DFT results

r²SCAN gives BaAcMnS4 in Cmcm a volume of 24.4 Å³/atom.
r²SCAN predicts that Au10Zn2Bi in Fmmm has a volume of 18.5 Å³/atom.
r²SCAN gives CaLa2TiO6 in P21/c a volume of 13.6 Å³/atom.
r²SCAN+rVV10 gives C4H2N2NiO5S in P21 a volume of 10.7 Å³/atom.
r²SCAN+rVV10 gives K3Ho2TmSe6 in C2/m a volume of 27.9 Å³/atom.
r²SCAN predicts that AgTa2F11 in Ibam has a volume of 15.2 Å³/atom.
r²SCAN gives NbMnFeGa in F-43m a volume of 14.3 Å³/atom.
r²SCAN gives Sr3ZnGa3 in C2/m a volume of 27.7 Å³/atom.
r²SCAN+rVV10 gives CsScGeS4 in P21/m a volume of 25.8 Å³/atom.
r²SCAN gives RbNaOsO4 in I-4 a volume of 21.0 Å³/atom.
r²SCAN predicts that MgAu12In3 in P4/mmm has a volume of 18.1 Å³/atom.
r²SCAN gives RaMgPb in P4/nmm a volume of 36.2 Å³/atom.
r²SCAN+rVV10 gives TmH2Cl in R-3m a volume of 13.6 Å³/atom.
r²SCAN predicts that SmNi2Sb2 in P4/nmm has a volume of 19.5 Å³/atom.
r²SCAN gives TbDyAg2S4 in Cmm2 a volume of 21.9 Å³/atom.
r²SCAN gives Rh3Te4 in Fd-3m a volume of 23.6 Å³/atom.
r²SCAN+rVV10 gives RaSn5Br12 in C2/m a volume of 35.2 Å³/atom.
r²SCAN predicts that Co2Ga5 in P63/mmc has a volume of 13.7 Å³/atom.
r²SCAN predicts that MgVRhIr in F-43m has a volume of 14.0 Å³/atom.
Experimentally, Sr2Ta2O7 (Cmc21) has a volume of 13.84 Å³/atom (diffraction). r²SCAN gives strontium pyrotantalate (Sr2Ta2O7) in Fd-3m a volume of 13.7 Å³/atom.
r²SCAN+rVV10 predicts that Cs2PuI5Cl in I4mm has a volume of 43.6 Å³/atom.
r²SCAN gives La2Pd3Al2 in Cmcm a volume of 21.4 Å³/atom.
r²SCAN gives Sc2Zr4Ge3C3 in C2/c a volume of 16.6 Å³/atom.
r²SCAN predicts that La12Y3In in P4/mmm has a volume of 36.5 Å³/atom.